Simulation summary

Cd2O8SSe (#38), -0.8% equibiaxial strain in (001) by GLLB-SC → directionally averaged hole effective mass (harmonic mean) 1.944 m0
NbMoCo6 (P4/mmm) by RPBE → average DOS within approximately ±0.2 eV of the Fermi level 0.833 states/eV per atom, degree of spin polarisation around EF -1.62 %, maximum local spin moment 0.408 μB
SrCaHf2O6 (Imm2) by SevenNet-l3i5 (machine-learned potential) → E_form -3.39 eV per atom
PtS2 (platinum disulfide) (#186) by PBE+D3(BJ) → C33 43.68 GPa, C44 18.70 GPa
Pb3C2Ge (P3m1) by r²SCAN → average DOS within approximately ±0.2 eV of the Fermi level 0.207 states/eV per atom
NbWMo2Si8 (I-4m2) by PET-OMAD-S (machine-learned potential) → C44 155.3 GPa
PdPtSe2 (#160) by rev-vdW-DF2 → density ρ 9.688 g/cm³, mean distance to the closest neighbouring atom 2.457 angstrom, a-axis lattice constant 3.762 angstrom, average Se-site bond length (3 nearest neighbors) 2.457 angstrom
wurtzite gallium phosphide (#186), -2.4% strain along [0001], no Poisson relaxation by MACE-MPA-0 (machine-learned potential) → elastic strain energy 7.273 meV atom⁻¹, tension-positive uniaxial stress -4.679 GPa
Al3GaN4 (P3m1), +1.5% shear strain between [1-100] and [0001] by PET-MAD-S 1.6+D3(BJ) (machine-learned potential) → elastic strain energy 0.855 meV atom⁻¹, tangential stress 1.693 GPa
ordered Cd0.875Zn0.125Se (#156) by PBE → E_form -0.66 eV per atom
β-molybdenum disilicide, ε_[1-100] = +0.8%, uniaxial by PBEsol → elastic strain energy 0.967 meV atom⁻¹, tension-positive uniaxial stress 3.015 GPa
CdI2-type nickel dioxide, +0.75% equibiaxial strain in (0001) by PET-OMAD-S+D3(BJ) (machine-learned potential) (remark: without LO-TO splitting) → highest phonon wavenumber at q = 0 (without LO–TO splitting) 633 cm⁻¹
ordered In0.25Ga0.25Al0.5N (#6) by LDA (remark: doubtful: it includes the strain energy of another functional's geometry) → E_form -1.18 eV per atom
ordered Ge0.75Sn0.25 (#115), ε_[110] = +1.2%, uniaxial by GFN1-xTB (tight binding) → elastic strain energy 0.736 meV atom⁻¹, tension-positive uniaxial stress 0.741 GPa
GaGeScSe4 (#119) by PET-OMat-S (machine-learned potential) → V/N 23.3 Å³ per atom
ordered GaP0.375As0.625 (#3), ε_[100] = -0.75%, uniaxial by r²SCAN → directionally averaged hole effective mass (harmonic mean) 0.179 m0, elastic strain energy 0.542 meV atom⁻¹, tension-positive uniaxial stress -1.011 GPa
GeSi7 (Pmm2), +4.5% shear strain between [100] and [010] by AM05 → elastic strain energy 6.017 meV atom⁻¹, tangential stress 2.099 GPa
Rb4ZrPtBr12 (P-3m1) by PBEsol (remark: doubtful) → directionally averaged hole effective mass (harmonic mean) 1.442 m0
WMoS4 (P-6m2), +2.4% biaxial strain in the (0001) plane by GW (G0W0 from LDA) → calculated bandgap energy 0.99 eV; vs experiment: unstrained WMoS4 (alloy, P63/mmc): band gap = 1.4 eV (photoluminescence at ambient conditions)
ordered NiGe0.5Si0.5 (#11), -1.6% equibiaxial strain in (100) by RPBE → average DOS within approximately ±0.2 eV of the Fermi level 0.319 states/eV per atom, mean in-plane stress σ∥ (positive = tensile) -2.390 GPa
Y4AlN5 (C2/m) by PBE → density ρ 5.512 g/cm³, mean distance to the closest neighbouring atom 2.333 angstrom, a-axis lattice constant 11.17 angstrom, cell parameter along the b axis 3.372 angstrom, unit-cell parameter c 8.266 angstrom, interaxial angle β in the conventional cell 118.9 deg
KBiRu2O6 (P4/mmm) by PBEsol → average DOS within approximately ±0.2 eV of the Fermi level 0.526 states/eV per atom
S4SnV, sheet by LDA → average DOS within approximately ±0.2 eV of the Fermi level 0.442 states/eV per atom, degree of spin polarisation around EF 49.18 %, maximum local spin moment 0.652 μB
GaI4Na, sheet, fixed NaAlI4 cell by PBEsol → ionization potential (IP) 5.92 eV
BrNiS, sheet, fixed CrSBr cell by LDA → mean distance to the closest neighbouring atom 2.277 angstrom, out-of-plane distance between the outermost atoms 5.124 angstrom, average Ni-site bond length (6 nearest neighbors) 2.316 angstrom
BrClCoH4O2 (#8), ferromagnetic (010) planes stacked antiferromagnetically by AM05 (remark: doubtful: it includes the strain energy of another functional's geometry) → energy difference ΔE relative to the calculation started from ferromagnetic (FM) order -5.95 meV per Co atom
Cd4HgTe6Zn (#6), ε_[010] = +1.5%, uniaxial by Stillinger-Weber (force field) → elastic strain energy 1.231 meV atom⁻¹, tension-positive uniaxial stress 0.821 GPa
Ge4S2SeTe (Pm), +1% biaxial strain in the (001) plane by rev-vdW-DF2 → V/N 24.0 Å³ per atom
rocksalt scandium nitride (#225) by PBEsol (remark: without LO-TO splitting) → highest phonon wavenumber at q = 0 (without LO–TO splitting) 306 cm⁻¹; vs experiment: ScN (Fm-3m): highest zone-centre phonon = 340.7 cm⁻¹ (film, spectroscopic ellipsometry)
4H-germanium (#194), +1.5% equibiaxial strain in (10-10) by Tersoff (force field) → V/N 23.2 Å³ per atom; vs experiment: unstrained Ge (Fd-3m): volume = 22.64 Å³/atom (298 K, diffraction)
TiTaN2 (P4/mmm) by r²SCAN → average DOS within approximately ±0.2 eV of the Fermi level 0.433 states/eV per atom
Mo2Nb (#164), +1.2% equibiaxial strain in (0001) by PBEsol (remark: doubtful) → mean magnitude of the group velocity on the Fermi surface 7.473 10⁵ m/s, elastic strain energy 5.066 meV atom⁻¹